First-principles data

Crystal	Symmetry	Case	measured	Method	Result
Sc2S	P4/nmm, #129	-	-	r²SCAN	energy of formation -1.40 eV/atom
BaY2S4	Pnma, #62	-	-	Boltzmann equation in r2SCAN	share of the lattice thermal conductivity that is tunnelling between modes at 300 K by the Boltzmann equation in r2SCAN 6.52 %; ratio of the best direction's lattice thermal conductivity to the worst's at 300 K by the Boltzmann equation in r2SCAN 2.07; lattice thermal conductivity in its worst direction at 300 K by the Boltzmann equation in r2SCAN 2.31 W/(m K); mean width of the phonons, as a share of their frequency, in r2SCAN at 300 K 1.6 %; mean lattice thermal conductivity at 300 K by the Boltzmann equation in r2SCAN 3.14 W/(m K)
BaCu2O3	Cmmm	-	-	r2SCAN+U	density 5.78 g/cm³; energy above competing phases 13 meV/atom
Ga4Sb3As	R3m	-	-	r2SCAN+rVV10	net moment 0.00 μB/atom
Y3Mg2Os	Cmmm	(100) surface	-	r²SCAN	work function 3.28 eV
RaSiO3	R-3m, #166	-	-	r²SCAN	shear modulus 85 GPa; Young's modulus 211 GPa
In3AlSb4	P-43m, #215	-	-	r2SCAN+rVV10	net moment 0.00 μB/atom
Sb3Se4	C2/m	-	-	r2SCAN+rVV10	shear modulus 13 GPa; Young's modulus 34 GPa
Bi3ScSe6	R-3, #148	-	-	HSE06	computed least direct gap 1.79 eV; computed band gap with spin-orbit coupling 1.25 eV
Y3InTe2	Immm, #71	-	-	r2SCAN+rVV10	shear modulus 34 GPa; Young's modulus 85 GPa
tetragonal WB	-	-	bulk modulus = 381 GPa (powder, radial X-ray diffraction in a diamond anvil cell to 36 GPa)	r²SCAN	bulk modulus 362 GPa
MgPdAl	Imma, #74	-	-	r2SCAN+rVV10	shear modulus 64 GPa; Young's modulus 160 GPa
CaCo2Si2	I4/mmm, #139	-	-	r²SCAN	volume 14.8 Å³/atom
Mg3CdS4	Pm-3m	-	-	r2SCAN+rVV10	energy of formation -1.44 eV/atom
GaSiO3	P-31m, #162	start: r²SCAN	-	G0W0@r2SCAN	least direct gap by G0W0 from r2SCAN 6.68 eV; excess of the least direct gap over the band gap by G0W0 from r2SCAN 0.00 eV
ZnFe(CO3)2	R-3	-	-	r2SCAN+U	free path beyond which half of the heat is carried at 300 K by the Boltzmann equation in r2SCAN+U 14.5 nm; share of the heat-carrying phonons' scattering that is by four-phonon collisions at 300 K by the Boltzmann equation in r2SCAN+U 7.5 %
BaZrTe3	Pnma, #62	temperature: 300, grain: 20	-	Boltzmann equation in PET-OMAD, on a structure that the potential relaxed and DFT didn't	mean lattice thermal conductivity at 300 K by the Boltzmann equation in a learned potential 0.94 W/(m K); lattice thermal conductivity in its best direction at 300 K by the Boltzmann equation in a learned potential 1.22 W/(m K); lattice thermal conductivity in its worst direction at 300 K by the Boltzmann equation in a learned potential 0.72 W/(m K); ratio of the best direction's lattice thermal conductivity to the worst's at 300 K by the Boltzmann equation in a learned potential 1.71; mean lattice thermal conductivity with one isotope of each element at 300 K by the Boltzmann equation in a learned potential 0.95 W/(m K); mean width of the phonons, as a share of their frequency, at 300 K by the Boltzmann equation in a learned potential 5.22 %
CoPd2Te2	Ibam, #72	-	-	the bands' velocities (r2SCAN, with PBEsol's spin-orbit correction)	plasma energy in r2SCAN 3.13 eV
TlAgCd2Se4	Cm, #8	-	-	r2SCAN+rVV10	energy of formation -0.45 eV/atom
SrSmCoO4	I4mm	(100) surface, no spin	-	r²SCAN	surface energy 1.46 J/m2
PbGd2Se4	P2/m, #10	-	-	r²SCAN	energy of formation -1.70 eV/atom
Ba4Ta2O9	C2/c, #15	-	-	HSE06	computed band gap 5.04 eV
BaBPO5	P3221, #154	-	-	r²SCAN	density 4.18 g/cm³; energy above competing phases -24 meV/atom; cohesive energy 6.13 eV/atom
(101)-oriented La4Zn3Bi8 surface	I-42m, #121	-	-	r²SCAN	surface energy 0.55 J/m2